crystal  symmetry  system  theory  remark  result  measured
zinc silicon nitride (ZnSiN2)  P3m1  -0.75% biaxial strain parallel to (0001)  DFT-PBEsol  -  volume 10 Å³ per atom  -
S1 Se1 Sn4 Te2  P2/m  +1.5% biaxial strain parallel to (001)  DFT-PBEsol  -  calculated Eg 0.0 eV  -
GaAl3P3As  R3m  -  B3LYP  -  calculated Eg (direct) 3.092 eV  -
MgFe5O8  Imm2  -  DFT-r2SCAN  -  magnetic moment 0.3 μB per atom  -
Ag1 Mo1  Cmmm  -  MACE-MPA-0 (machine-learned potential)  -  bulk elastic modulus 183 GPa  -
iron monoantimonide (FeSb)  P6_3/mmc  -  DFT-PBE  -  volume 18 Å³ per atom  -
C2 Nb1 Si1  P3m1  +2% biaxial strain parallel to (0001)  LAK  -  mean density of states in a window of roughly ±0.2 eV centred on EF 0.267 states/eV per atom  -
silicon carbide (SiC)  Cm  -  RPBE  -  mean density of states in a window of roughly ±0.2 eV centred on EF 0.160 states/eV per atom  -
C3 Ge2 Pb1 Si4  R3m  under 4 GPa pressure  DFT (LDA)  -  mean density of states in a window of roughly ±0.2 eV centred on EF 0.164 states/eV per atom  -
Cd1 Hg1 S1 Se1  P3m1  -  DFT-PBEsol  doubtful  polycrystalline shear modulus in the Voigt-Reuss-Hill approximation 14.39 GPa; VRH-averaged elastic modulus E 39.74 GPa; c11 76.13 GPa; c12 50.03 GPa; c13 40.44 GPa; c33 88.21 GPa  -
Hf1 S8 Zr3  I-42m  -  DFT-HSE06  -  calculated Eg 1.8 eV  -
rock salt lanthanum phosphide  Fm-3m  -  PW91+SOC  -  calculated Eg 0.0 eV  -
N2 Ti1 Zr1  C2/m  -  DFT-PBEsol  -  volume 11 Å³ per atom  -
PtNiSi2  Pmc21  -  DFT-PBEsol  -  volume 13 Å³ per atom  -
InGa6P2Sb5  R3m  -  DFT (LDA)  -  volume 26 Å³ per atom  -
In1 N2 Sc1  P4/mmm  -  DFT-PBE  -  calculated Eg 0.4 eV  -
Al4 As3 P1  Amm2  under +3.6% shear between [001] and [010]  MACE-MPA-0 (machine-learned potential)  -  lowest zone-centre optic mode frequency (negative when imaginary) 80.76 cm-1  -
β-FeB  Pnma  spins ferromagnetic  DFT-PBE  -  volume 8 Å³ per atom  FeB (Pnma): volume = 8.23 Å³/atom (300 K, diffraction)
Al2 O6 Pb1 Zr1  Imm2  -  DFT-PBE  -  volume 11 Å³ per atom  -
Al1 B3 P4  Imm2  -  MACE-MPA-0 (machine-learned potential)  doubtful: it includes the strain energy of another functional's geometry  formation energy per atom 0.2 eV per atom  -
Al1 Ge1 Mn3  Pm-3m  under 10 GPa pressure  DFT-PBE  -  magnetic moment 1.8 μB per atom  -
La2 O1 Se2  Pnma  fixed Gd2OSe2 cell  DFT-PBEsol  -  calculated Eg 1.2 eV  -
C2 Co1 N2 S2  -  two-dimensional crystal, biaxially strained in plane by +3%  DFT-PBE  -  work function 4.6 eV  -
In2 O8 V3  P4bm  -  PBE+U  -  formation energy per atom -2.1 eV per atom  -